Q: What does r2SCAN give for quadruple perovskite CaCu3Fe4O12 in Im-3?
A: The volume is 9.5 Å³ per atom.

When CuFeSe2 (P-42c) is measured, the volume is 21.12 Å³/atom (diffraction).
Q: What does r2SCAN give for CuFeSe₂ (copper iron selenide) in Pna2₁, #33?
A: The volume is 21.1 Å³ per atom.

Task: estimate the optB86b-vdW result for SbNH₃Cl₅ in P1, #1.
Answer: volume 20.0 Å³ per atom

Task: estimate the r2SCAN result for Li₃CuNbO₅ in P-1, #2.
Answer: volume 9.3 Å³ per atom

In experiments on ZrCl (R-3m), the volume is 22.37 Å³/atom (diffraction).
Task: estimate the r2SCAN+rVV10 result for ZrCl in R-3m.
Answer: volume 22.6 Å³ per atom

Task: estimate the r2SCAN result for EuAuSi in P-6m2, #187.
Answer: volume 23.0 Å³ per atom

Q: What does r2SCAN+rVV10 give for RbRuOF4 in C2/m?
A: The volume is 14.4 Å³ per atom.

Task: estimate the r2SCAN result for GdSc₂Ge₂ in I4/mmm, #139.
Answer: volume 22.2 Å³ per atom

Task: estimate the r2SCAN result for YCo₃Cu₂ in P6/mmm, #191.
Answer: volume 14.1 Å³ per atom

In the lab, P (Cmce) shows a volume of 19.03 Å³/atom (293 K, diffraction).
Task: estimate the optB86b-vdW result for P in R-3m.
Answer: volume 17.0 Å³ per atom

Q: What does r2SCAN+U+rVV10 give for TlFeF₄ in P-62m, #189?
A: The volume is 15.7 Å³ per atom.

Task: estimate the r2SCAN result for Pa₄UOs₃ in Im-3m, #229.
Answer: volume 20.4 Å³ per atom

Q: What does PBE give for SrMn2Si2 in I4/mmm?
A: The volume is 17.8 Å³ per atom.

Task: estimate the r2SCAN result for Sr₂Fe₃O₃S₂ in Pbam, #55.
Answer: volume 14.9 Å³ per atom

Task: estimate the r2SCAN result for Ti₃Fe₅Si₂ in P4/mbm, #127.
Answer: volume 12.9 Å³ per atom

Q: What does r2SCAN give for Sc₂MgNi₂ in P4/mbm, #127 (non-spin-polarized)?
A: The volume is 17.1 Å³ per atom.

Q: What does PBE give for Ta₂MoS₆ in P6₃/mcm, #193?
A: The volume is 21.6 Å³ per atom.

Q: What does r2SCAN+rVV10 give for HgTi₂N₂Cl₄ in P2₁/c, #14?
A: The volume is 20.1 Å³ per atom.

Q: What does r2SCAN+rVV10 give for Rb₂HgS₂ in C2/m, #12?
A: The volume is 34.9 Å³ per atom.

Task: estimate the PBE0 result for BaHfF6 in Fm-3m.
Answer: volume 24.4 Å³ per atom

Task: estimate the r2SCAN result for La₂Cu₉Zn₈ in R-3m, #166.
Answer: volume 15.0 Å³ per atom

Q: What does r2SCAN give for Co4AsP3 in Pm?
A: The volume is 11.8 Å³ per atom.

Task: estimate the r2SCAN result for CsAgAu₂S₂ in C2/m, #12.
Answer: volume 30.3 Å³ per atom

Q: What does PBEsol give for Sr₃Ag₂Zn₄Ga₆ in I4/mmm, #139?
A: The volume is 20.1 Å³ per atom.